When C1 Si1 (phase not stated) is measured, the formation enthalpy is -15 kcal/mol (298 K). Within DFT-PBEsol, C1 Si1 (P-4m2) is found to have a formation energy from the elements of 0.54 eV atom⁻¹.
ScAgV2O7 (C2) was studied in DFT-r2SCAN, where its formation energy from the elements equals -2.59 eV atom⁻¹.
MgHg5Te6 (P3m1) was studied in M06-SX, where its theoretical energy band gap equals 0.41 eV.
AgInSn (F-43m) was studied in DFT-HSE06, where its theoretical energy band gap equals 0.00 eV.
Experiment gives CsHgBr3 (trigonal noncentrosymmetric, P32) a band gap of 3.0 eV (powder, UV-vis diffuse reflectance). CsHgBr3 (Pm-3m) was studied in DFT-r2SCAN, where its theoretical energy band gap equals 0.00 eV.
Within DFT-r2SCAN, Cd1 La1 S1 Sb1 (R-3m) is found to have a theoretical energy band gap of 0.69 eV.
Bi1 S2 (C2/m) was studied in HSE06+D3, where its volume per atom equals 27.6 Å^3/atom.
Within PET-OMat-S (machine-learned potential), TiCo4Al3 (I4/mmm) (at 6 GPa) is found to have a volume per atom of 11.6 Å^3/atom.